We ran DD-RSH-CAM on tetragonal Ga2AlAs3 [I-4m2] and found that its calculated band-gap energy is 1.7 eV.
We ran HSE06 on rhombohedral magnesium cyanamide [R-3m] (strained +0.75% in shear between [11-20] and [1-100]) and found that its calculated band-gap energy is 5.1 eV.
We ran TASK on InGaAlAs3 [Cc] and found that its calculated band-gap energy is 1.8 eV.
We ran revTPSS on BaIn2P2 [R-3m] (remark: doubtful: the gap is so narrow that the bands may be crossed or inverted) and found that its calculated band-gap energy is 0.1 eV.
As measured, unstrained Mg2PN3 (Cmc21) has a band gap of 5.0 eV (powder, diffuse reflectance). When wurtzite-derived Mg2PN3 (ε_biax = -1% in the (100) plane) is calculated with MGGAC, the calculated band-gap energy is 4.8 eV.
When CdSe (phase not stated) is measured, the band gap is 1.82 eV (77 K). We ran PBEsol on cubic cadmium selenide [Fm-3m] and found that its calculated band-gap energy is 0.0 eV.
When Cs5AuO2Se [P4/mmm] is calculated with HSE06, the calculated band-gap energy is 2.3 eV.
We ran HSE12s on GeSi10C [P3m1] (-3% biaxial strain in the (0001) plane, other dimensions held) and found that its calculated band-gap energy is 0.2 eV.
We ran HSE03 on cubic Mo6ZnSi [Pm-3] and found that its calculated band-gap energy is 0.0 eV.
We ran WC on rhombohedral ScAuS2 [R-3m] and found that its calculated band-gap energy is 1.1 eV.
When cubic FeGa [Pm-3m] is calculated with HSE06, the calculated band-gap energy is 0.0 eV.
When tetragonal ordered Mg0.5Zn0.5PbSe2 [P-42m] is calculated with PBEsol, the calculated band-gap energy is 0.3 eV.